* Cd2STe (100) [Pmn2_1], 10.9 Å film: DFT (r2SCAN) specific surface energy 0.3 J m-2
* radium palladium oxide Ra2PdO3 [Immm], (001) slab, 13.5 Å film: r2SCAN+SOC CBM depth below vacuum 1.8 eV
* Hf10PtSb5 [C2], neutral Hf vacancy (15-fold site), 32-atom cell: DFT (r2SCAN) mean radial displacement of the defect's first coordination shell (positive outward) -0.001 angstrom, maximum atomic displacement in the host lattice 0.215 angstrom
* Sc4SbTe3 (100) [I4/mmm], 8.7 Å film: SevenNet-l3i5 (machine-learned potential) specific surface energy 0.3 J m-2
* AlGa3PSb3, (11-20) slab, about 8 Å thick (on the ordered crystal's own axes), with As for the outermost Sb: DFT (r2SCAN) CBM depth below vacuum 3.9 eV
* CsF2, (001) film, about 11 Å thick, with Br for the outermost F: DFT (PBEsol) (remark: doubtful) nearest-neighbor distance between a substituted site and the rest of the film 2.063 angstrom
* Co2NiCuAl4 [Amm2]: DFT (PBEsol) electronic DOS in a window of about ±0.4 eV centered on the Fermi energy 0.500 states/eV per atom
* lead zirconium oxide Pb2Zr3O8 [C2/m]: hybrid DFT (HSE06) volumetric mass density 6.373 g/cc, average nearest-neighbor distance 2.119 angstrom, a-axis length 12.68 angstrom, length of lattice vector b 6.448 angstrom, lattice constant c 5.542 angstrom, lattice parameter β (conventional cell) 110.2 degrees
* Ba3GeO [Pnma], (001) surface, 7.4 Å film: HISS calculated band gap 0.3 eV; vs measured: bulk Ba3GeO (orthorhombic inverse perovskite, Pnma): band gap = 0.58 eV (ceramic, 300 K, diffuse reflectance)
* lanthanum aluminum silicide LaAl2Si2 [P-3m1], neutral Al self-interstitial, 45-atom cell: hybrid DFT (HSE06) electronic DOS in a window of about ±0.4 eV centered on the Fermi energy 0.278 states/eV per atom
* Sc2Rh5ZnB2 [P4/mbm]: r2SCAN+SOC electronic DOS in a window of about ±0.4 eV centered on the Fermi energy 0.347 states/eV per atom
* hafnium tantalum tin sulfide HfTaSnS6 [P3m1], I-on-S substitution (site 3 of 6), 1 in 24: r2SCAN+D3(BJ) ΔE_sub 1.1 eV
* CsBr3 (caesium tribromide) [R-3m], (11-20) slab, 16.0 Å film: HISS+SOC CBM depth below vacuum 3.9 eV
* Si8C7Ge [F-43m], B-on-C substitution (site 2 of 2), 1 in 28: rMS-RPBEl (remark: doubtful) total spin magnetic moment of the cell 0.493 Bohr magnetons, largest atomic spin magnetic moment 0.045 Bohr magnetons
* Ca2Ag3AlSn4 [P-4m2], neutral Ag vacancy (5-fold site), 30-atom cell: DFT (PBEsol) electronic DOS in a window of about ±0.4 eV centered on the Fermi energy 0.279 states/eV per atom
* CaZn3Ga intermetallic [I4mm], (100) slab, 8.3 Å film: DFT (r2SCAN) specific surface energy 1.0 J m-2
* Hf2Al5Ga intermetallic [C222]: DFT (PBEsol) formation energy -0.4 eV per atom
* Pt5NiGeSi2 [I-4m2], (100) surface, 7.8 Å film: vdW-DF2 E_vac − EF 5.2 eV
* Sc2CdMg3Li2Te8 [C2]: hybrid DFT (HSE06) (remark: doubtful: it includes the strain energy of another functional's geometry) enthalpy of mixing ΔH_mix from the I-42m end members LiCd2ScTe4 and LiMg2ScTe4 0.045 meV/atom
* Ba3LaRu2O9 [P63/mmc]: WC largest atomic spin magnetic moment 0.934 Bohr magnetons; vs measured: ordered moment = 1.3 μB (for Ru, at 1.5 K, by neutron powder diffraction, on a polycrystal)
* Cu2CoTi3S8 [R-3m], Br substituting for S (next to 1 Cu and 3 Ti), 1 in 16: DFT (r2SCAN) (remark: doubtful) degree of spin polarisation around EF -17.88 %, total spin magnetic moment of the cell 1.43 Bohr magnetons
* Co4PtNiAl2 [C2/m]: PBEsol+DMFT largest long-lived d-shell local moment in the paramagnetic state 0.690 Bohr magnetons, max. instantaneous d moment 1.536 Bohr magnetons
* Lu2TiO5 [Cmcm], (001) surface, 10.3 Å film: hybrid DFT (HSE06) CBM depth below vacuum 1.1 eV
* NaYTl2Cl6 [R-3], neutral Tl-on-Y antisite, 40-atom cell, from the pure elements: AM05 (remark: doubtful: it includes the strain energy of another functional's geometry) defect formation energy 6.5 eV